First-principles data

Within r²SCAN, Pt₆TiSb in No. 166 is found to have a mean atomic volume of 15.9 Å3/atom.
Within r²SCAN, Ca6Ni16Ge7 in Fm-3m is found to have a mean atomic volume of 14.5 Å3/atom.
Within r2SCAN+rVV10, AgBaTeF in No. 129 is found to have a mean atomic volume of 24.5 Å3/atom.
As measured, RbH (Fm-3m) has a volume of 27.35 Å³/atom (298 K, diffraction). Within r2SCAN+rVV10, RbH in No. 221 is found to have a mean atomic volume of 22.1 Å3/atom.
Within r2SCAN+rVV10, TlRhO₄H₂ in No. 7 is found to have a mean atomic volume of 10.7 Å3/atom.
ordered InTe₀.₂₅Se₀.₇₅ in No. 160 was studied in r2SCAN+rVV10, where its mean atomic volume equals 31.2 Å3/atom.
Within HSEsol, Cs24Th11TiSe36 in Cm is found to have a mean atomic volume of 36.4 Å3/atom.
LuCs₃H₆ in No. 12 was studied in HSE, where its mean atomic volume equals 24.8 Å3/atom.
HfZrSe4 in Pmc21 was studied in r2SCAN+rVV10, where its mean atomic volume equals 25.8 Å3/atom.
Rh₃Te₈ in No. 148 was studied in r²SCAN, where its mean atomic volume equals 25.0 Å3/atom.
MoB₂O₆ in No. 2 was studied in r²SCAN, where its mean atomic volume equals 14.6 Å3/atom.
Within r²SCAN, In₁₆Ag₄Ba₄H in No. 25 (no spin) is found to have a mean atomic volume of 26.4 Å3/atom.